- Co2TeO6 in C2/m: r²SCAN+U+rVV10 net magnetic moment μ 0.00 μB/atom
- Ba2SrBN3 in P4mm: HSE theoretical direct gap Eg^dir 1.35 eV
- CaAlGeH in P3m1: GGA-PBE D_calc 3.26 g cm⁻³, E_compound − E_competing phases 1 meV per atom, crystal binding energy relative to isolated atoms 3.29 eV/atom
- LaOSe in I4/mmm: GGA-PBE theoretical energy gap 1.03 eV
- PaUZn2 in F-43m: GGA-PBE maximum local magnetic moment 2.24 Bohr magnetons, saturation magnetization 0.61 T, abs(P(EF)) 6 %, energy advantage of parallel spin alignment over the best alternative arrangement 16 meV per magnetic atom
- Np2Ni13Rh8B6 in Fm-3m: r²SCAN (remark: the magnetic order is undecided) maximum local magnetic moment 2.28 Bohr magnetons, saturation magnetization 0.03 T, abs(P(EF)) 44 %, energy advantage of parallel spin alignment over the best alternative arrangement -97.1 meV per magnetic atom
- RbZn2GaAs3 in P4_2/mmc: r²SCAN+rVV10 ΔHf -0.42 eV/atom
- CsTh2Te6 in Amm2: HSE net magnetic moment μ 0.00 μB/atom
- NaSbBr6 in R-3: r²SCAN D_calc 4.01 g cm⁻³, E_compound − E_competing phases 37 meV per atom, crystal binding energy relative to isolated atoms 2.23 eV/atom
- RhIr3Ge2Si2 in Pm: r²SCAN shear elastic modulus 71 GPa, Young modulus 190 GPa
- LiRhF4 in P2_1/c: HSE theoretical energy gap 3.19 eV
- ZrTaCo2H6 in Amm2: r²SCAN D_calc 8.85 g cm⁻³, E_compound − E_competing phases 15 meV per atom, crystal binding energy relative to isolated atoms 3.97 eV/atom, N(EF) 0.23 per eV per atom
- TiF2 in Amm2: r²SCAN+U maximum local magnetic moment 1.45 Bohr magnetons, saturation magnetization 0.00 T, energy advantage of parallel spin alignment over the best alternative arrangement -50 meV per magnetic atom
- RbCo2TeO6 in Ama2: r²SCAN+rVV10 net magnetic moment μ 0.00 μB/atom
- Na4Li6Cr5F24 in I4_1/a: r²SCAN+U D_calc 3.35 g cm⁻³, E_compound − E_competing phases 26 meV per atom
- Al2O3 in C2/m: r²SCAN+U atomic volume 9.1 Å³ per atom [experimental value: volume = 9.37 Å³/atom (diffraction)]
- Yb2Ni7 in R-3m: r²SCAN (remark: the magnetic order is undecided) maximum local magnetic moment 0.55 Bohr magnetons, saturation magnetization 0.31 T, abs(P(EF)) 75 %, energy advantage of parallel spin alignment over the best alternative arrangement 0.0 meV per magnetic atom
- Mn2PdSn in F-43m: GGA-PBE atomic volume 16.1 Å³ per atom
- ordered BeI1.5Br0.5 in P222_1: r²SCAN+rVV10 shear elastic modulus 12 GPa, Young modulus 29 GPa
- MgCu2Ga in Fm-3m: GGA-PBE net magnetic moment μ 0.00 μB/atom
- ZrTi2Nb6 in P-3m1: GGA-PBE D_calc 7.47 g cm⁻³, E_compound − E_competing phases 26 meV per atom, crystal binding energy relative to isolated atoms 6.50 eV/atom, N(EF) 1.37 per eV per atom
- Ag3CuF6 in Fm-3m: r²SCAN maximum local magnetic moment 1.00 Bohr magnetons, saturation magnetization 0.00 T, energy advantage of parallel spin alignment over the best alternative arrangement -64 meV per magnetic atom
- Li2HfF6 in P-31m: HSE theoretical direct gap Eg^dir 10.05 eV, D_calc 5.08 g cm⁻³, E_compound − E_competing phases -25 meV per atom
- LaCo2Ga in Pmma: GGA-PBE net magnetic moment μ 0.46 μB/atom
- HoAgSe2 in I-42d: r²SCAN ΔHf -1.23 eV/atom
- YbZn2As2 in P-3m1: r²SCAN net magnetic moment μ 0.00 μB/atom
- CuCN2 in Cmcm: HSE theoretical energy gap 0.00 eV
- CsZr2AsTe2 in P63/mmc, no spin: r²SCAN bulk elastic modulus 53 GPa
- CsBiHg2Br6 in Pc: r²SCAN+rVV10 D_calc 5.93 g cm⁻³, E_compound − E_competing phases 17 meV per atom, crystal binding energy relative to isolated atoms 2.32 eV/atom
- Li5Fe3Si2O10 in P-1: r²SCAN+U ΔHf -2.27 eV/atom
- Li4Cu2Se3 in Immm: r²SCANh ΔHf -1.01 eV/atom
- Mn2Ni3Ga3 in P6_3/mcm: r²SCAN ΔHf -0.25 eV/atom